First-principles data

r²SCAN+rVV10 gives Ge2O6Sb (P4_2/mnm, no. 136) a volume of 10.6 Å³ per atom.
r2SCAN gives GeO6SiSn (P312, no. 149) a volume of 9.6 Å³ per atom.
r²SCAN+rVV10 gives HgCdZn2S4 (I-42m) a volume of 22.1 Å³ per atom.
rev-vdW-DF2 gives Li2S3Ti (C2/m, no. 12) a volume of 16.2 Å³ per atom.
r2SCAN gives BaGaGeLiMgN4 (P2/m, no. 10) a volume of 13.0 Å³ per atom.
r2SCAN predicts that BiNbO4 (P2/c, no. 13) has a volume of 13.2 Å³ per atom. As measured, BiNbO4 (P-1) has a volume of 13.55 Å³/atom (diffraction).
r²SCAN+U gives SrAc2MoO6 (P21/c) a volume of 15.7 Å³ per atom.
r2SCAN gives pseudobrookite O5Sc2Ti a volume of 12.5 Å³ per atom.